Computed values

Crystal	Space group	System	Method	Remark	Result	measured
rock-salt zinc(II) oxide	Fm-3m	-	rigid-ion Morse (force field)	-	aggregate compressional wave velocity V_P 6.783 km s⁻¹; polycrystalline shear wave velocity 3.911 km s⁻¹; Debye temperature (elastic) 620.3 K	ZnO (P63mc): longitudinal speed of sound = 6350 m/s, transverse speed of sound = 2.73 km/s (303 K), Debye temperature = 416 K
AlTaO4 (aluminium tantalate)	Cmmm	-	WC	-	volume 10.4 Å³/atom	AlTaO4 (C2/m): volume = 11.73 Å³/atom (diffraction)
As1 Fe2 La1 N1	Cmcm	-	LDA	-	density of states within about 0.2 eV of the Fermi energy 0.584 states/eV per atom	-
Co1 Fe1	P-6m2	shear strain of +4.5% between the [0001] and [11-20] directions	PBE	not the ground state	mean nearest-neighbour (NN) spacing 2.498 Å; minimum first-shell distance around Fe 2.498 Å; longest Fe–neighbour distance in the first coordination sphere 2.591 Å	-
NiPS3 (nickel thiophosphate)	C2/m	+1.5% biaxial strain in (001), no Poisson relaxation	rVV10	-	mean nearest-neighbour (NN) spacing 2.157 Å; minimum first-shell distance around Ni 2.487 Å; longest Ni–neighbour distance in the first coordination sphere 2.488 Å	-
Ag3 As2 Ca3 P1	P-6	-	PBEsol	-	volume 20.1 Å³/atom	-
ordered MoSe0.5Te1.5	P-6m2	ordering with P3m1 symmetry, 15% of pairs unlike	LDA	doubtful: it includes the strain energy of another functional's geometry	ΔE relative to the P-3m1 ordered structure (20% unlike pairs) 1.269 meV per atom	-
ordered Si0.5Ge2.5N4	Pm	+0.8% (001) biaxial strain	r2SCAN	-	volume 12.1 Å³/atom	-
monoclinic soda ash	-	+0.75% (001) biaxial strain	PBEsol+D3(BJ)	-	volume 11.0 Å³/atom	unstrained Na2CO3 (C2/m): volume = 11.52 Å³/atom (diffraction)
S3 Se1 Sn1 Ta1	P3m1	-	LAK	-	density of states within about 0.2 eV of the Fermi energy 0.429 states/eV per atom	-
CuCoO2	P4/mmm	-	PBEsol	not the ground state	calculated bandgap 0.00 eV	-
Cd2 F6 Hg1	C2/m	-	HSE06	-	calculated bandgap 4.13 eV	-
Co4 Nb1 Ti1	F-43m	+2.4% (111) biaxial strain	TPSS	-	net spin moment 0.29 Bohr magnetons per atom	-
Ge2 Ni1 Pd2 Pt1	P-6m2	-	PBEsol	-	density of states within about 0.2 eV of the Fermi energy 0.524 states/eV per atom	-
Al3 O6 Y1	C2/m	-3.6% biaxial strain in (001), no Poisson relaxation	vdW-DF-cx	-	calculated bandgap 5.18 eV	-
Al1 Ga2 Lu1 O6	Cm	-	revPBE	doubtful	harmonic mean of the directional hole effective masses 2.934 mₑ	-
Nb1 O4 V1	P-4m2	-	PBEsol	without LO-TO splitting	highest optical phonon frequency at Γ 679 1/cm	-
Al1 Ga1 N1 P1	Pm	shear strain of +4.5% between the [010] and [100] directions	PBEsol	-	density of states within about 0.2 eV of the Fermi energy 0.078 states/eV per atom; E_strain 4.858 meV per atom; shear stress σ_s 2.265 GPa	-
rock-salt LiCl	Fm-3m	+1% biaxial strain in the (001) plane	r2SCAN	-	density ρ 2.121 g/cm³	unstrained LiCl (rock-salt, Fm-3m): density = 2.068 g/cm³ (298 K)
W2Co3Ag	R-3m	-	MACE-MPA-0 (machine-learned potential)	-	single-crystal elastic constant C44 89.99 GPa; VRH Poisson's ratio 0.323; aggregate compressional wave velocity V_P 5.160 km s⁻¹; polycrystalline shear wave velocity 2.639 km s⁻¹; Debye temperature (elastic) 371.3 K	-
Cs4PbCl6	R-3c	-	PBE	-	volume 40.0 Å³/atom	-
Sn4S5Se3	R3m	-1.5% uniaxial strain along [1-100]	r2SCAN	-	m_e* 0.37 mₑ	-
GaAl3As4	Pm	+2.25% shear strain between [001] and [100]	PBEsol+D3(BJ)	-	m_e* 0.10 mₑ	-
Te (tellurium)	Pm-3m	-1% (001) biaxial strain	PBE	-	density of states within about 0.2 eV of the Fermi energy 0.562 states/eV per atom; mean magnitude of the group velocity on the Fermi surface 15.59 10⁵ m/s; E_strain 2.431 meV per atom; mean in-plane normal stress in the tension-positive convention -1.262 GPa	-